Calculated properties

DFT-PBEsol predicts that tetragonal ScIrRu$_{2}$ intermetallic (#123) has an elastic stiffness constant C$_{13}$ of 203.2 GPa, an elastic stiffness constant C$_{33}$ of 305.1 GPa, an elastic stiffness constant C$_{44}$ of 134.2 GPa, a Voigt-Reuss-Hill Poisson ratio ν$_{VRH}$ of 0.325, a polycrystalline longitudinal sound velocity of 5.439 km s⁻¹ and a polycrystalline shear wave velocity of 2.767 km s⁻¹.

MACE-MPA-0 (machine-learned potential) gives Ti3Ir2PdZnIn2 (Amm2) (remark: without LO-TO splitting) a maximum zone-center phonon frequency (no LO-TO splitting) of 251 1/cm.

optB88-vdW predicts that Cr2ZnN (P63/mmc) has a volume per atom of 10.7 Å^3/atom.

DFT (LDA) gives InGa4P4Sb (Imm2) (-1% biaxial strain in the (001) plane) (remark: doubtful: the gap is so narrow that the bands may be crossed or inverted) a computed bandgap energy of 0.04 eV.

DFT (r2SCAN) gives tetragonal Pd$_{9}$NiAg$_{2}$ intermetallic (#123) ((001) biaxial strain, ε = -3%) (remark: doubtful) a strain-induced change in total energy of 14.68 meV atom⁻¹ and an average in-plane stress (tensile positive) of -5.574 GPa.

PET-MAD-S 1.6 (machine-learned potential) gives rhombohedral La$_{4}$Zn$_{2}$Al intermetallic (#166) an elastic stiffness constant C$_{11}$ of 45.23 GPa, an elastic stiffness constant C$_{12}$ of 41.24 GPa, an elastic stiffness constant C$_{13}$ of 19.75 GPa, an elastic stiffness constant C$_{33}$ of 90.11 GPa and an elastic stiffness constant C$_{44}$ of 20.71 GPa.

DFT (r2SCAN) predicts that Heusler TiCo$_{2}$Al (+1% uniaxial strain parallel to [001]) has a total magnetic moment per atom of 0.25 Bohr magnetons per atom. In experiments on unstrained TiCo2Al (L2_1, Fm-3m), the saturation moment per atom is 0.175 μB.

DFT (r2SCAN) gives hexagonal SrPdO$_{3}$ (strontium palladium oxide) (#194) a volume per atom of 13.5 Å^3/atom.

DFT-PBEsol predicts that double perovskite Sr$_{2}$CoNbO$_{6}$ (#225) has an incompressibility of 189 GPa.

DFT-PBEsol gives rhombohedral WMo$_{2}$Si$_{2}$C$_{5}$ (#160) a near-Fermi-level density of states (DOS, window half-width ≈ 0.2 eV) of 0.458 states/eV per atom.

DFT-PBEsol gives trigonal SrMn$_{2}$O$_{8}$ (strontium manganese oxide) (#164) (remark: doubtful: it includes the strain energy of another functional's geometry) an E$_{f}$ of -1.60 eV per atom.

rVV10 predicts that C8H16N2O8S2 (P-1) (at 4.5 GPa) has a volume per atom of 7.9 Å^3/atom. As measured, C8H16N2O8S2 (P-1) at ambient pressure has a volume of 9.32 Å³/atom (295 K, diffraction).

hybrid DFT (HSE06) predicts that ScGa3Al3N7 (Cm) (-3% uniaxial strain along [010]) has a computed lowest direct band-gap energy E$_{dir}$ of 4.037 eV.

r2SCANh gives SnPt2S4Se2 (P3m1) (+1.5% biaxial strain in the (0001) plane, other dimensions held) a computed bandgap energy of 1.27 eV.

DFT-PBEsol predicts that monoclinic ordered Mg$_{0.25}$Zn$_{0.75}$O (#6) (remark: doubtful) has an ε(0) of 8.7.

MEAM (force field) gives L12 TiPd3 (Pm-3m) (-1.2% biaxial strain in the (111) plane) a strain-induced change in total energy of 4.126 meV atom⁻¹ and an average in-plane stress (tensile positive) of -3.813 GPa.

DFT (r2SCAN) predicts that monoclinic CdSnAsP (#5) (C2 ordering, 67% unlike pairs) has an energy relative to the I212121 ordering of 0.000 meV atom⁻¹.

DFT (r2SCAN) gives rhombohedral Cu$_{4}$Co$_{8}$Sn$_{3}$Si (copper cobalt tin silicide) (#166) (external pressure of 2 GPa) (remark: doubtful) a volume per atom of 12.3 Å^3/atom.

B3LYP gives orthorhombic In$_{7}$GaP$_{2}$As$_{6}$ (#25) a computed bandgap energy of 0.85 eV.

DFT-PBEsol predicts that orthorhombic Cu$_{2}$ZnSiTe$_{4}$ (#42) has a volume per atom of 26.0 Å^3/atom.

DFT (LDA) gives cubic Fe$_{3}$Al intermetallic (#225) (+0.75% uniaxial strain parallel to [110]) an atomic orbital magnetic moment (most magnetic element) of 0.039 Bohr magnetons, a strain-induced change in total energy of 0.471 meV atom⁻¹ and a uniaxial stress (+ tensile, − compressive) of 1.938 GPa.

DFT-PBEsol gives monoclinic Cu$_{2}$SO$_{3}$ (#14) ((010) biaxial strain, ε = -1.6%) a strong-absorption edge at α = 10 × 10⁴ cm⁻¹ of 2.137 eV, a R(589 nm) of 25.05 %, an index of refraction n for 589 nm light of 2.932, an optical constant k at λ = 589 nm of 0.432, an index of refraction n for 193 nm light of 1.878 and an optical constant k at λ = 193 nm of 0.856.

PET-OMAD-S (machine-learned potential) gives monoclinic AgBi$_{2}$S$_{3}$Cl (#11) ((001) biaxial strain, ε = +1%) a strain-induced change in total energy of 0.777 meV atom⁻¹ and an average in-plane stress (tensile positive) of 0.535 GPa.

PET-OMAD-S (machine-learned potential) predicts that orthorhombic YSc$_{2}$Ge$_{4}$ (yttrium scandium germanide) (#71) has a volume per atom of 19.5 Å^3/atom.